When HfGe$_3$Si$_2$N$_8$ (R3m, No. 160) is calculated with AK13, the harmonic average of the effective mass of holes over crystal directions is 0.825 m₀.
When ZrTiNi4Si4 (Cmmm) is calculated with GGA-PBEsol, the K$_0$ is 183 GPa.
We ran DFT-LDA on AlCu$_2$S$_3$ (Cm, No. 8) and found that its DOS within ~0.4 eV of E$_F$ is 0.526 states/eV per atom.
We ran GGA-PBEsol on ZnCuPtTi (I-4m2, No. 119) (remark: doubtful) and found that its ħω_p,ab is 3.909 eV.
We ran GGA-PBEsol on Cu$_5$AgTa$_2$ (P4/mmm, No. 123) and found that its C$_{33}$ is 223.3 GPa, its C$_{44}$ is 117.3 GPa, its ν$_H$ is 0.357, its v$_L$ (polycrystal) is 4.721 km/s, its S-wave velocity of the polycrystalline material is 2.226 km/s and its Debye characteristic temperature from elastic data is 313.5 K.
When Ga$_3$BP$_3$As (Amm2, No. 38) (using the Ga$_3$BP$_3$Sb cell parameters) is calculated with r²SCAN, the lowest q = 0 optical phonon frequency ν$_{opt}$ (minus sign if imaginary) is 90.26 cm-1.
When rocksalt MgSe is calculated with GGA-PBEsol, the E − E$_{ZB}$ is -50.59 meV per atom.
When PtMo$_3$Nb$_4$ (Pmmm, No. 47) (+3% equibiaxial strain in (001)) is calculated with r²SCAN, the lowest q = 0 optical phonon frequency ν$_{opt}$ (minus sign if imaginary) is 71.87 cm-1.
When Sn$_2$AlLiO$_6$ (R3, No. 146) is calculated with r2SCAN-L (remark: doubtful), the harmonic average of the effective mass of holes over crystal directions is 2.160 m₀.
We ran DFT-LDA on AuPd$_3$Ca$_8$ (P422, No. 89) and found that its DOS within ~0.4 eV of E$_F$ is 0.664 states/eV per atom.
When In2STeSe (Cc, monoclinic) is calculated with r2SCANh, the theoretical band-gap energy is 1.97 eV.
When Ga$_2$Ir$_2$Gd (I4/mmm, No. 139) ([001] axis strained uniaxially by +2%) is calculated with PET-OMat-S (machine-learned potential), the mean atomic volume is 18.4 A^3/atom.
When CsKLi2Cl4 (Cmmm) is calculated with HLE16, the relative permittivity ε$_r$ (electronic contribution, averaged over directions) is 2.052 and the orientationally averaged refractive index in the long-wavelength limit is 1.433.
We ran PET-OMat-S+D3(BJ) (machine-learned potential) on AuCaP (Cmcm, No. 63) and found that its mean atomic volume is 20.1 A^3/atom. As measured, AuCaP (P63/mmc) has a volume of 20.47 Å³/atom (diffraction).
We ran GGA-PBEsol on BeRbSb (P-6m2, No. 187) and found that its Debye characteristic temperature from elastic data is 255.0 K.
We ran r²SCAN on NbCu$_3$SeTe$_3$ (R3m, No. 160) and found that its harmonic average of the effective mass of holes over crystal directions is 0.413 m₀.
When ordered WS$_{1.25}$Se$_{0.75}$ (P3m1, No. 156) (pressurized to 1 GPa) is calculated with HSE06+D3(BJ), the lowest q = 0 optical phonon frequency ν$_{opt}$ (minus sign if imaginary) is 24.73 cm-1.
We ran HSE on CuAcOTe (P4/nmm, No. 129) (+2% equibiaxial strain in (001)) and found that its theoretical lowest direct bandgap is 2.107 eV.
When ZnBeS$_2$ (Cm, No. 8) is calculated with r2SCAN+D3(BJ)-ATM, the harmonic average of the effective mass of holes over crystal directions is 0.500 m₀.
When MoNbW$_8$ (P-1, No. 2) is calculated with r2SCAN+SOC, the E$_{form}$ is -0.02 eV/atom.
When AlRu$_3$Ta$_2$ (Cmmm, No. 65) is calculated with GGA-PBEsol, the DOS within ~0.2 eV of E$_F$ is 0.632 states/eV per atom, the VRH shear modulus G is 99.65 GPa, the Young's modulus (Voigt–Reuss–Hill average) is 265.0 GPa, the intraband plasma frequency ω$_p$ (isotropic average) is 3.863 eV, the direction-averaged resistivity scaling figure of merit (ρ$_{0λ}$) is 13.22 10⁻¹⁶ Ω m² and the ν$_H$ is 0.330.
When WZ AlAs ([0001] axis strained uniaxially by -2.4%) is calculated with SG4, the mean atomic volume is 22.4 A^3/atom. When unstrained AlAs (F-43m) is measured, the volume is 22.67 Å³/atom (diffraction).
When InAlTeS$_5$ (P1, No. 1) is calculated with TM, the mean atomic volume is 24.9 A^3/atom.
When WMo$_2$B$_2$ (P4/mbm, No. 127) is calculated with PBEsol+SOC, the DOS within ~0.2 eV of E$_F$ is 0.483 states/eV per atom.
We ran GGA-PBEsol on CdZn$_3$MgTe$_5$ (P1, No. 1) and found that its S-wave velocity of the polycrystalline material is 1.856 km/s, its Debye characteristic temperature from elastic data is 198.9 K and its harmonic average of the effective mass of holes over crystal directions is 0.216 m₀.
We ran SCAN on BTaO$_4$ (F-43m, No. 216) and found that its mean atomic volume is 18.1 A^3/atom. In the lab, BTaO4 (I41/amd) shows a volume of 8.82 Å³/atom (diffraction).
We ran SevenNet-0+D3(BJ) (machine-learned potential) on La2ScInO6 (R-3) (remark: without LO-TO splitting) and found that its maximum zone-center phonon frequency (no LO-TO splitting) is 652 cm-1.
We ran r²SCAN on B$_5$P$_3$Sb$_2$ (R3m, No. 160) (+2% equibiaxial strain in (0001)) and found that its total energy per atom referenced to zero strain is 11.71 meV per atom and its average in-plane stress (tensile positive) is 6.345 GPa.
When ordered Ge$_{0.125}$Si$_{0.875}$ (P3m1, No. 156) (-0.5% equibiaxial strain in (10-10)) is calculated with DFT-LDA, the total energy per atom referenced to zero strain is 0.695 meV per atom and the average in-plane stress (tensile positive) is -1.088 GPa.
We ran GGA-PBEsol on GaAl$_3$P$_2$As$_2$ (Amm2, No. 38) ([100] axis strained uniaxially by -1.6%) and found that its lowest q = 0 optical phonon frequency ν$_{opt}$ (minus sign if imaginary) is 70.59 cm-1.
We ran HSE on RhNaSe$_2$ (P-3m1, No. 164) and found that its theoretical band-gap energy is 1.62 eV.
When CaSr$_2$BN$_3$ (P4/mmm, No. 123) is calculated with GGA-PBEsol (remark: doubtful), the relative permittivity ε$_r$ (electronic contribution, averaged over directions) is 5.924 and the orientationally averaged refractive index in the long-wavelength limit is 2.434.